Computed values

[DFT-PBEsol] monoclinic MgPb₂SnSe₂S₂ in P2₁/m (remark: doubtful: the gap is so narrow that the bands may be inverted): effective mass of electrons = 0.23 m₀
[DFT-HSE06] hexagonal ScAuGa in P6₃/mmc, neutral Au on the Ga site (Au_Ga), 36 atoms per supercell, pure elements as reference (remark: doubtful: it includes the strain energy of another functional's geometry): ΔE_f = 0.30 eV
[DFT-PBEsol] monoclinic Pd₅Se in C2/m: θ_D from elastic constants = 266.2 K
[DFT-HSE06] orthorhombic KRbCdSiS₄ in I222: atomic volume = 25.7 Å³ per atom
[DFT-HSE06] orthorhombic Sr₇Pd₂Ag₂ in Imm2: density of electronic states g(E) within roughly 0.4 eV on either side of the Fermi level = 0.508 states/eV per atom
[optPBE-vdW] orthorhombic Tl₂PdFBr₃ in Amm2: calculated width of the largest electronic gap close to E_F = 0.995 eV, calculated highest occupied to lowest unoccupied eigenvalue gap = 0.606 eV
[DFT-PBEsol] hexagonal Sc₃GeN₂ in P6₃/mmc, neutral N interstitial (Nᵢ), 36-atom simulation cell: density of electronic states g(E) within roughly 0.4 eV on either side of the Fermi level = 0.218 states/eV per atom
[DFT-HSE06] rhombohedral Ta₂Nb₅ in R3̄m: density of electronic states g(E) within roughly 0.2 eV on either side of the Fermi level = 1.141 states/eV per atom
[DFT-PBEsol] hexagonal Sc₂Ni₁₂P₇ in P6̄, neutral Sc-site vacancy (V_Sc) (18-fold site), 42-atom simulation cell: density of electronic states g(E) within roughly 0.4 eV on either side of the Fermi level = 0.552 states/eV per atom
[r²SCAN+rVV10] tetragonal FeGa₃ in P4₂/mnm, substitutional Bi on the Fe site (Bi_Fe), 1 out of 8 (remark: doubtful: the moment doesn't fit the electron count, so bands are partly filled on this k-mesh): total spin magnetic moment of the cell = 6.556 Bohr magnetons, maximum spin magnetic moment on a single atom = 1.517 Bohr magnetons
[DFT-PBEsol] SrTiO3 in R-3, (10-11) surface, 4.4 Å film: surface formation energy = 0.66 J/m²
[DFT-PBEsol] orthorhombic Pb₃SeTe₂ in Pmmn: heat of formation = -0.42 eV/atom
[DFT (LDA)] ScTe3, sheet (remark: doubtful): work function φ = 4.74 eV
[DFT-r2SCAN] ZnO2 in Pa-3, Sc substituting for Zn, 1 in 16: calculated width of the largest electronic gap close to E_F = 2.030 eV, calculated highest occupied to lowest unoccupied eigenvalue gap = 0.000 eV [expt.: ZnO2 (Pa-3): band gap 4.6 eV (nanostructure, optical absorption)]
[DFT-HSE06] Sr4Zn3HgO8 in R-3m: atomic volume = 19.5 Å³ per atom
[r²SCAN-L] (100)-oriented orthorhombic CsBeF₃ surface in P2₁2₁2₁, thickness t = 9.6 Å: valence band maximum below the vacuum level = 6.78 eV